Simulation summary

- Y4CaSrO8 (#38): M06-SX calculated lowest direct bandgap 5.225 eV
- TiCo2Ga (Fm-3m): HSE12s (remark: doubtful) magnetic moment per atom 0.67 Bohr magnetons per atom [experiment: saturation moment per atom 0.1875 μB]
- ordered Ga0.625Al0.375As (#8): optB86b-vdW calculated lowest direct bandgap 0.785 eV
- FeCaCl5 (#15): HSE06 (remark: not the ground state; doubtful: it includes the strain energy of another functional's geometry) formation enthalpy -1.64 eV atom⁻¹
- HfTi3C2N2 (Pmmm): MACE-MPA-0 (machine-learned potential) formation enthalpy -1.36 eV atom⁻¹
- Al2Ga2NP3 (#156): HSE06 calculated electronic band gap 0.92 eV
- SnRb2Br2I2 (#139): HSE06 elastic stiffness coefficient c13 5.64 GPa, elastic stiffness coefficient c33 22.76 GPa, elastic stiffness coefficient c44 3.07 GPa, Poisson's ratio ν_H in the Hill approximation 0.314, longitudinal sound velocity v_l (polycrystalline) 2.392 km/s, v_t (polycrystal) 1.245 km/s
- BaSiCl6 (Fm-3m): PBEsol cell volume per atom 35.2 Å³/atom